Computed values

Task: estimate the PBE result for the Au-Cu compound Au7Cu3 (space group C2, no. 5) (+3% biaxial strain in the (100) plane, other dimensions held) (remark: doubtful).
Answer: total energy per atom referenced to zero strain 23.15 meV atom⁻¹

Experimentally, PdCo (phase not stated) has an ordered moment of 2 μB (for Co, neutron diffraction).
Q: What does r2SCAN give for the Pd-Co compound PdCo (space group R-3m, no. 166) (remark: not the ground state)?
A: The average DOS within approximately ±0.4 eV of the Fermi level is 1.207 states/eV per atom and the maximum spin magnetic moment on a single atom is 2.175 μ_B.

Task: estimate the PBEsol result for Na6GeWO8 (space group P2, no. 3) (remark: doubtful).
Answer: electron band mass 1.01 m_e

Task: estimate the MACE-MPA-0 (machine-learned potential) result for PtS (space group P42/mmc) (+3% biaxial strain in the (100) plane).
Answer: lowest q = 0 optical phonon frequency ν_opt (minus sign if imaginary) 88.18 cm-1

Task: estimate the PBE result for hafnium tin oxide (HfSnO4) (space group Cmmm, no. 65) (-0.5% biaxial strain in the (001) plane).
Answer: calculated minimum direct band gap 2.189 eV

Q: What does PW91 give for nickel iron oxide (NiFe3O6) (space group R3, no. 146) (remark: doubtful: it includes the strain energy of another functional's geometry)?
A: The formation energy is -1.1 eV per atom.

Task: estimate the PBE+U result for Cd2AsVO6 (space group Cmc21, no. 36).
Answer: formation energy -1.8 eV per atom

Q: What does optB88-vdW give for KSrZrNbO6 (space group F-43m)?
A: The formation energy is -3.3 eV per atom.

Q: What does PBE0@PBE give for yttrium aluminum oxide (Y5Al3O12) (space group P-1, no. 2) (on the lattice of Al3In5O12)?
A: The calculated minimum direct band gap is 8.061 eV.

Task: estimate the PBE+D3(BJ) result for NbMoSe2Te2 (space group P3m1, no. 156).
Answer: c-axis resistivity–mean free path product 1101 10⁻¹⁶ Ω m²

Q: What does PBEsol give for the Co-Cu compound CoCu (space group Cmme, no. 67)?
A: The total magnetic moment per atom is 0.9 μB per atom.

In the lab, unstrained RuSi (P213) shows a band gap of 0.31 eV (activated resistivity).
Task: estimate the PBE result for FeSi-type ruthenium monosilicide (+0.75% uniaxial strain along [001]).
Answer: calculated E_gap 0.2 eV